NiO (R-3m): theory against experiment

### Debye temperature
| source | value | notes |
|---|---|---|
| lab | 571.8 K | trigonal, single crystal, 300 K, from elastic constants, ultrasonic pulse |
| SevenNet-l3i5 (machine-learned potential) | 553.1 K | calculated |
| AM05 | 527.4 K | calculated |
| MACE-MPA-0 (machine-learned potential) | 661.6 K | calculated |
| PBEsol | 535.5 K | calculated |
| r2SCAN | 613.8 K | calculated |
| CHGNet 0.3.0 (machine-learned potential) | 395.3 K | calculated |
| PBEsol+U | 656.6 K | calculated |
| PBE | 534.5 K | calculated |
| PBE+U | 629.3 K | calculated |
| LDA | 528 K | calculated |
| PET-OMat-S (machine-learned potential) | 580.6 K | calculated |
| rigid-ion Morse (force field) | 654 K | calculated |
| WC | 524 K | calculated |

### Band gap
| source | value | notes |
|---|---|---|
| lab | 3.86 eV | powder, diffuse reflectance |
| lab | 4.0 eV | powder, O K-edge x-ray emission and absorption |
| lab | 3.5 eV | 4 K, optical reflectivity |
| PBE | 0.95 eV | calculated |
| LDA | 0.56 eV | calculated |
| PBEsol | 0.70 eV | calculated |
| r2SCAN | 2.31 eV | calculated |
| PBEsol+SOC | 0.69 eV | calculated |
| TPSS | 1.31 eV | calculated |
| PW91 | 0.95 eV | calculated |
| SCAN+rVV10 | 2.54 eV | calculated |
| r²SCAN+rVV10 | 2.30 eV | calculated |
| PBEsol+DMFT | 4.68 eV | calculated |
| LDA (VWN) | 0.41 eV | calculated |
| HSE06 | 4.54 eV | calculated |
| rSCAN | 2.22 eV | calculated |
| mBJ | 4.47 eV | calculated |

### Bulk modulus
| source | value | notes |
|---|---|---|
| lab | 173.3 GPa | trigonal, single crystal, 296 K, adiabatic, Hill average, ultrasonic pulse |
| lab | 203 GPa | powder, synchrotron x-ray diffraction to 8 GPa |
| lab | 170.99 GPa | trigonal, single crystal, 296 K, isothermal, Hill average, ultrasonic pulse |
| PBEsol+U | 225.7 GPa | calculated |
| MACE-MPA-0 (machine-learned potential) | 199.2 GPa | calculated |
| r2SCAN | 218.6 GPa | calculated |
| PBE+U | 196.9 GPa | calculated |
| SevenNet-l3i5 (machine-learned potential) | 159 GPa | calculated |
| PBE | 195.1 GPa | calculated |
| WC | 217.1 GPa | calculated |
| AM05 | 224.2 GPa | calculated |
| CHGNet 0.3.0 (machine-learned potential) | 136.8 GPa | calculated |
| rigid-ion Morse (force field) | 193.2 GPa | calculated |
| PET-OMat-S (machine-learned potential) | 177.7 GPa | calculated |
| PBEsol | 223.8 GPa | calculated |
| LDA | 253.1 GPa | calculated |